Calculated properties

compound  symmetry  theory  remark  result  measured
ordered Mg0.25Cd0.75O  Pmmm  HSE06  -  calculated least direct gap 1.42 eV; calculated band gap with spin-orbit coupling 1.27 eV  -
SrIr2P2  P3_221  HSE06  -  calculated least direct gap 0.62 eV; calculated band gap with spin-orbit coupling 0.51 eV; calculated least direct gap with spin-orbit coupling 0.52 eV  -
CaYb(CN2)Cl2  Cm  HSE06  -  calculated least direct gap 3.26 eV; calculated band gap with spin-orbit coupling 2.60 eV; calculated least direct gap with spin-orbit coupling 2.63 eV  -
Tl4Mo5O17  P-1  HSE06  -  calculated least direct gap 3.31 eV; calculated band gap with spin-orbit coupling 3.24 eV; calculated least direct gap with spin-orbit coupling 3.30 eV  -
C7H19CoN12  P-1  HSE06  -  calculated least direct gap 3.60 eV; calculated band gap with spin-orbit coupling 3.57 eV  -
InSnF7  P2_1/c  r²SCAN  -  calculated least direct gap 4.29 eV; calculated band gap with spin-orbit coupling 4.29 eV  -
Lu15YO24  C2  HSE06  -  calculated least direct gap 5.35 eV; calculated band gap with spin-orbit coupling 5.32 eV; calculated least direct gap with spin-orbit coupling 5.32 eV  -
SrAgGe2O6  C2/c  HSE06  -  calculated least direct gap 2.01 eV  -
Tl2Cu2S3  Pnma  HSE06  -  calculated least direct gap 0.85 eV; calculated band gap with spin-orbit coupling 0.85 eV; calculated least direct gap with spin-orbit coupling 0.85 eV  -
KSrScBr6  P-31c  HSE06  -  calculated least direct gap 4.79 eV; calculated band gap with spin-orbit coupling 4.66 eV  -
(B2H4Br2)(H2)  P-1  HSE06  -  calculated least direct gap 5.20 eV; calculated band gap with spin-orbit coupling 5.13 eV  -
C12H22N4O2  Fdd2  HSE06  -  calculated least direct gap 4.04 eV; calculated band gap with spin-orbit coupling 4.01 eV  -
Gd3U2O10  Cm  HSE06  -  calculated least direct gap 2.42 eV  -
Cs2BaI4  C2/m  HSE06  -  calculated least direct gap 4.56 eV; calculated band gap with spin-orbit coupling 4.02 eV; calculated least direct gap with spin-orbit coupling 4.35 eV  -
K5TaO5  C2/c  HSE06  -  calculated least direct gap 4.14 eV; calculated band gap with spin-orbit coupling 4.13 eV; calculated least direct gap with spin-orbit coupling 4.14 eV  -
K3Pr2HoO6  C2/m  HSE06  4f levels left out  calculated least direct gap 5.25 eV  -
Y3BiS6  P2_1/m  HSE06  -  calculated least direct gap 2.65 eV; calculated band gap with spin-orbit coupling 2.03 eV; calculated least direct gap with spin-orbit coupling 2.08 eV  -
KLiHfF6  P-31c  r²SCAN  -  calculated least direct gap 8.48 eV; calculated band gap with spin-orbit coupling 8.43 eV  -
BiSnO2F  P21/m  HSE06  -  calculated least direct gap 3.07 eV; calculated band gap with spin-orbit coupling 2.24 eV; calculated least direct gap with spin-orbit coupling 2.72 eV  -
Pb3V4O3F19  Cc  HSE06  -  calculated least direct gap 3.38 eV; calculated band gap with spin-orbit coupling 3.37 eV  -
RaRuF6  R-3m  HSE06  -  calculated least direct gap 2.49 eV  -
Ba2MnSi2O7  P-42_1m  HSE06  -  calculated least direct gap 4.45 eV  -
Cs2GaBSe4  C2  HSE06  -  calculated least direct gap 3.56 eV; calculated band gap with spin-orbit coupling 3.31 eV  -
Li4AgCl5  P3m1  r²SCAN  -  calculated least direct gap 2.66 eV  -
Li2O2  C2/m  HSE06  -  calculated least direct gap 5.12 eV; calculated band gap with spin-orbit coupling 4.90 eV  Li2O2 (P63/mmc): optical gap 3.0 eV (powder, 295 K, UV/Vis diffuse reflectance)
Tl2MnTe2  Ibam  HSE06  -  calculated least direct gap 1.74 eV; calculated band gap with spin-orbit coupling 1.47 eV  -
SrScSi4N7  P6_3mc  GW (G₀W₀@r²SCAN)  -  calculated least direct gap 5.10 eV; quasiparticle weight at valence top 0.79; quasiparticle weight at conduction bottom 0.83; calculated band gap with spin-orbit coupling 4.98 eV; calculated least direct gap with spin-orbit coupling 5.10 eV  -
Rb3Cu2PdF9  C2  r²SCAN+U  -  calculated least direct gap 1.84 eV  -
BaSnTeO6  P-31c  r²SCAN  -  calculated least direct gap 3.60 eV; calculated band gap with spin-orbit coupling 3.55 eV  -
C5H6CoO4  P2/c  HSE06  -  calculated least direct gap 5.19 eV  -
Sr2Eu2SnF10  I4/mmm  HSE06  -  calculated least direct gap 1.51 eV  -
NaTlCu2F8  I422  HSE06  -  calculated least direct gap 4.31 eV; calculated band gap with spin-orbit coupling 4.31 eV  -